Calculated properties

Task: estimate the DFT-PBE result for hollandite KIr4O8 [I4/m] (-3% (001) biaxial strain).
Answer: lattice parameter a 9.779 angstrom, unit-cell parameter c 3.250 angstrom, ρ 10.00 g/cm³, mean nearest-neighbour (NN) spacing 2.053 angstrom, shortest center-to-vertex distance in the Ir coordination polyhedron 1.948 angstrom and maximum first-shell Ir–neighbour separation r_max 2.080 angstrom
In the lab, unstrained KIr4O8 (I4/m) shows a = 10.049, c = 3.15 Å (110 K, diffraction).